[HISS] AlNb3C (Cmcm), neutral missing C atom (VC), 30 atoms/cell: DOS within ~0.4 eV of E_F = 0.353 states/eV per atom
[HSE03] ZnMgSr (P4/nmm), (101) slab, film thickness 7.9 Å (remark: doubtful: it includes the strain energy of another functional's geometry): γ_surf = 0.7 J/m^2
[mTASK] n = 2 Ruddlesden–Popper Ti2Sr3O7, Na atom occupying a Sr lattice site (NaSr) (12-fold site), 1 of 6 replaced: net magnetic moment of the simulation cell (spin only) = 1 Bohr magnetons, maximum local spin moment = 0.213 Bohr magnetons
[B3LYP] CdRb2Se2O6 (R-3m), S atom occupying a Se lattice site (SSe), 1 of 6 replaced: theoretical largest energy gap near the Fermi level = 5.132 eV, theoretical energy gap between occupied and unoccupied states = 5.132 eV; vs experiment: undoped CdRb2Se2O6 (R-3m): band gap 4.75 eV (powder, UV-vis diffuse reflectance)
[PBE0] Al2GaCu3Se6 (C2): theoretical largest energy gap near the Fermi level = 2.600 eV, theoretical energy gap between occupied and unoccupied states = 2.600 eV
[HISS+SOC] Sc5YS6 (C2/m), (010) slab, film thickness 11.0 Å (remark: doubtful: it includes the strain energy of another functional's geometry): γ_surf = 1.0 J/m^2
[PBEsol] Ge5Si2C (Cmm2), neutral Ge vacancy (site 3 of 3), 32-atom cell, from the pure elements: formation energy = 1.4 eV
[MACE-MPA-0 (machine-learned potential)] GaSc3Y2N6 (C2/m), (100) slab, film thickness 20.6 Å: γ_surf = 0.9 J/m^2
[PBEsol] RuTi3 (Cmcm): DOS within ~0.4 eV of E_F = 1.060 states/eV per atom
[HSE06] Ca2NF (Fd-3m), (001) slab, film thickness 12.3 Å: mean nearest-neighbour distance = 2.397 Å, slab thickness d between the centres of the outermost atoms = 10.01 Å, shortest interatomic distance = 2.317 Å
[PET-OMat-S (machine-learned potential)] Sn2Pd2Y (P4/nmm), (100) slab, film thickness 8.8 Å: γ_surf = 0.8 J/m^2
[HISS+SOC] HfPd2Cu (I4/mmm), (100) surface, 9.8 Å film (remark: doubtful: it includes the strain energy of another functional's geometry): γ_surf = 2.0 J/m^2